Calculated properties

At the PBE+U level, Mn3FeF8 in No. 81 shows a largest single-site spin moment (m_max) of 4.700 μ_B. According to r2SCAN, KNiVF6 in Imma has a largest single-site spin moment (m_max) of 1.840 μ_B. According to r2SCAN, BaCoMn2O6 in No. 12 has a largest single-site spin moment (m_max) of 3.240 μ_B. According to PBE, rutile nickel difluoride (remark: not the ground state) has a largest single-site spin moment (m_max) of 1.770 μ_B. When it is measured, the ordered moment is 1.96 μB (rutile with small orthorhombic distortion below TN, single crystal, for Ni, 10 K, high-energy nonresonant magnetic x-ray diffraction). At the PW91 level, CdMnTe2 in Cmmm (+2% biaxial strain in the (100) plane) shows a largest single-site spin moment (m_max) of 4.315 μ_B. At the PBE+U level, NiTe2V2O10 in No. 2 shows a largest single-site spin moment (m_max) of 1.790 μ_B. According to PBE, Y10NiHg3 in No. 194 has a largest single-site spin moment (m_max) of 0.000 μ_B. According to RPBE, ordered EuCd0.5Zn0.5 in No. 123 (at a pressure of 1 GPa) has a largest single-site spin moment (m_max) of 6.970 μ_B. At the LDA level, WCrO4 in No. 71 shows a largest single-site spin moment (m_max) of 2.512 μ_B. At the PBE+U level, Rb2Cu3VF10 in No. 12 shows a largest single-site spin moment (m_max) of 1.920 μ_B. According to r2SCAN, Li4TaCo3O8 in No. 166 has a largest single-site spin moment (m_max) of 2.793 μ_B. At the PBE+U level, Co3Sb4O6F6 in No. 217 shows a largest single-site spin moment (m_max) of 2.770 μ_B. According to LDA+U, CdCl2-type nickel dichloride has a largest single-site spin moment (m_max) of 1.679 μ_B. Experimentally, it has an ordered moment of 2.11 μB (CdCl2 type, for Ni). According to r²SCAN+rVV10, TiFeO3 in No. 161 has a largest single-site spin moment (m_max) of 3.750 μ_B. In experiments on TiFeO3 (ilmenite, R-3), the ordered moment is 4 μB (for Fe). According to PBE, In2Mn5C3 in R-3m has a largest single-site spin moment (m_max) of 2.370 μ_B. At the PBEsol level, La2MnTi3O10 in I-4m2 shows a largest single-site spin moment (m_max) of 4.365 μ_B. According to PBE+U, VI3O9 in No. 173 has a largest single-site spin moment (m_max) of 1.870 μ_B. According to PBEsol, HgMnF4 in No. 215 (same cell size and shape as InMnF4) has a largest single-site spin moment (m_max) of 4.224 μ_B. According to PBE+U, LiCrTiO4 in Imma has a largest single-site spin moment (m_max) of 2.900 μ_B. According to HSE06, a sheet of MnBiSbTe4 (+2.4% biaxial strain in its plane) has a largest single-site spin moment (m_max) of 4.473 μ_B. According to PBE+U, CsMgMnF6 in No. 74 has a largest single-site spin moment (m_max) of 3.810 μ_B. According to HSE06, NbCrN2 in P4/mmm (+3% uniaxial strain along [100]) has a largest single-site spin moment (m_max) of 3.032 μ_B. At the HSE06 level, ilmenite-type MnNiO3 in No. 148 (remark: not the ground state) shows a largest single-site spin moment (m_max) of 3.129 μ_B. As measured, MnNiO3 (R-3) has an ordered moment of 2.2 μB (for Mn, neutron diffraction). According to PBE+U, Mn3FeCu3O8 in P-1 has a largest single-site spin moment (m_max) of 4.460 μ_B. At the PBE+U level, Cu2NiF5 in No. 15 shows a largest single-site spin moment (m_max) of 1.840 μ_B. According to BLYP, Ti2CoCu in No. 123 (strained +6.75% in shear between [100] and [001]) (remark: doubtful) has a largest single-site spin moment (m_max) of 0.001 μ_B. At the HSE06 level, NaCrSe2 in No. 166 (under biaxial strain of +3% in the (0001) plane) shows a largest single-site spin moment (m_max) of 3.308 μ_B. When unstrained NaCrSe2 (R-3m) is measured, the ordered moment is 2.36 μB (for Cr, powder neutron diffraction). According to r2SCAN, Ca4Fe2O7 in No. 64 has a largest single-site spin moment (m_max) of 3.900 μ_B. At the WC level, CuZn5O6 in No. 156 shows a largest single-site spin moment (m_max) of 0.001 μ_B. According to PBE, Hg3Ni2Sb3 in No. 224 has a largest single-site spin moment (m_max) of 0.000 μ_B. At the HSE06 level, Nb3VSe8 in P3m1 shows a largest single-site spin moment (m_max) of 1.249 μ_B. At the TASK level, K2NiO2 in No. 139 (under biaxial strain of -2.4% in the (001) plane) shows a largest single-site spin moment (m_max) of 1.431 μ_B.